{"compound": "rutile SnO2", "space_group": "P42/mnm", "system": "(001) surface, 8.0 Å film", "method": "HSE06@PBE", "electron affinity [eV]": 5.7, "experiment": "SnO2 (P42/mnm): electron affinity = 4.8 eV"}
{"compound": "Mg₃P₂", "space_group": "#224", "system": "(1 1 1) face, 13.8 Å thin film", "method": "revPBE+D3", "ionisation energy [eV]": 3.8}
{"compound": "Li₃Bi", "space_group": "#194", "system": "V_{Bi}×, supercell of 24 atoms, under lithium-rich conditions", "method": "PBEsol", "defect formation enthalpy ΔH_f [eV]": 0.7}
{"compound": "Cs2TeI6", "space_group": "Fm-3m", "system": "Hf substituting for Te, 1 in 4", "method": "optB88-vdW", "substitutional energy [eV]": -4.3}
{"compound": "Mg₃ZnCd₂Te₆", "space_group": "#157", "method": "PET-OMat-S (machine-learned potential)", "isotropic shear modulus μ (Hill approximation) [GPa]": 13.62, "aggregate Young's modulus Y (VRH) [GPa]": 36.21, "highest phonon frequency at q = 0 for the cell used in the calculation [1/cm]": 243.3, "ΔH_mix relative to MgZnTe₂ (P3m1) and MgCdTe₂ (P3m1) [meV/atom]": -3.097, "Poisson's ratio ν_H in the Hill approximation": 0.329, "polycrystalline longitudinal sound velocity [km/s]": 3.425}
{"compound": "ordered InTe₀.₅Se₀.₅", "space_group": "#160", "method": "PBE+D3(BJ)", "remark": "doubtful: the gap is so narrow that the bands may be crossed or inverted", "calculated energy gap [eV]": 0.1}
{"compound": "MoSiC₂", "space_group": "#156", "system": "Nb_{Mo} (site 1 of 2), sublattice concentration 1/8", "method": "PBEsol", "substitutional energy [eV]": -0.6}
{"compound": "Te", "space_group": "#5", "method": "LDA", "remark": "doubtful: the gap is so narrow that the bands may be crossed or inverted", "calculated energy gap [eV]": 0.1, "experiment": "Te (hexagonal, P3121): band gap = 0.33 eV"}
{"compound": "Pt₃NiGeSi₃", "space_group": "#6", "system": "In_{Si} (next to 2 Ge, 1 Ni and 5 Pt), sublattice concentration 1/12", "method": "PBEsol", "unit-cell edge length a [Å]": 5.528, "b-axis lattice constant [Å]": 3.576, "c [Å]": 5.953, "⟨d⟩ from the doped site to its 8 NNs [Å]": 2.716, "relative variation of the volume per atom [%]": 1.761}
{"compound": "In3GaSe3S", "space_group": "P3m1", "system": "under -2% of biaxial strain in the (0001) plane (on the ordered crystal's own axes)", "method": "PBE+D3(BJ)", "unit-cell edge length a [Å]": 3.842, "c [Å]": 16.66}
{"compound": "MoSi2-type Au₂Al", "system": "(0 0 1) face, 13.1 Å thin film", "method": "PW91", "vacuum work function [eV]": 4.5}
{"compound": "Al", "space_group": "Fm-3m", "system": "(001) surface, 22.2 Å film", "method": "PBE", "average nearest-neighbor distance ⟨d_NN⟩ [Å]": 2.854, "separation of the film's two opposite outermost atomic planes [Å]": 20.24, "smallest interatomic separation [Å]": 2.849}
{"compound": "MgAg₃", "space_group": "#139", "system": "(1 0 0) face, 8.1 Å thin film", "method": "r²SCAN", "remark": "doubtful: it includes the strain energy of another functional's geometry", "specific surface energy [J m⁻²]": 1.0}
{"compound": "ordered In₀.₅Ga₀.₅Se", "space_group": "#160", "system": "sheet, 4-layer-thick film", "method": "r2SCAN+D3(BJ)", "remark": "doubtful", "electron affinity [eV]": 4.1}
{"compound": "AlNbO₄", "space_group": "#60", "system": "(0 1 0) face, 11.3 Å thin film", "method": "PBEsol", "electron affinity [eV]": 4.1}
{"compound": "red HgI₂", "method": "r2SCAN+D3(BJ)", "atomic volume [Å³ per atom]": 41, "experiment": "volume = 39.46 Å³/atom (diffraction)"}